At the HSE06 hybrid DFT level, MgZnO₂ (P4/mmm, tetragonal) shows a calculated VBM–CBM gap of 3.49 eV. As measured, MgZnO2 (alloy, P63mc) has a band gap of 4.5 eV (film).

At the r2SCAN meta-GGA level, CuZn₂AlS₄ (I4̄2m, tetragonal) shows an average ε∞ of 5.723, an isotropically averaged refractive index n(λ → ∞) of 2.392 and an extraordinary minus ordinary refractive index of -0.010.

According to r²SCAN+D3(BJ), SrCaAlTaO₆ (F4̄3m, cubic) has an εs of 51.1.

At the DFT (PBEsol) level, InAl₄NAs₄ (R3m, rhombohedral) (remark: without LO-TO splitting) shows a top zone-centre optical mode of 689 cm^-1.

At the optPBE-vdW level, Fr₂MoAgI₆ (Fm3̄m, cubic) shows an E_form of -1.01 eV per atom.

At the HSE06 hybrid DFT level, AlBN₂ (Pm, monoclinic) (biaxially strained by +1.5% in the (100) plane, cell otherwise fixed) shows a calculated VBM–CBM gap of 2.68 eV.

According to GW (G0W0@r²SCAN), CaMnC2O6 (R-3) has a calculated VBM–CBM gap of 6.54 eV.

According to HSE06 hybrid DFT, Sc2InAlN4 (R3m) (+1.5% biaxial strain in the (0001) plane) has a calculated VBM–CBM gap of 2.07 eV.

According to DFT (PBEsol), Nb₂Re₃ (C2/m, monoclinic) has an E_form of -0.07 eV per atom.

According to r²SCAN+D3(BJ), RbBeBr₂Cl (Cmc2₁, orthorhombic) has an electron effective mass of 0.40 m₀.

At the r2SCAN meta-GGA level, Nb₃Mo₃SnGe (R3, rhombohedral) shows a phonon-limited basal-plane resistivity at 300 K of 58.71 micro-ohm cm, a phonon resistivity ρph parallel to c at T = 300 K of 55.79 micro-ohm cm, an electron-phonon interaction constant lambda of 0.441 and a mean free path le of conduction electrons at 300 K of 3.935 nm.

According to PET-MAD-S 1.6+D3(BJ) (machine-learned potential), In₅N₂P₃ (R3m, rhombohedral) has an E_form of -0.12 eV per atom.

At the r2SCAN meta-GGA level, pyrite-type GeN₂ (P = 20 GPa) shows an εs of 12.9.

According to HSE06 hybrid DFT, TaNb₂Ru₂N₅ (P3m1, trigonal) has a calculated VBM–CBM gap of 0.00 eV.

According to DFT (PBEsol), LiRuP2O6 (R3) (remark: doubtful) has a cell volume per atom of 17.0 Å³/atom.

According to DFT (PBEsol), C15 NbCo₂ (uniaxially strained by +2% along [111]) has a lowest Γ-point phonon frequency excluding acoustic modes (imaginary reported as negative) of -82.03 cm^-1.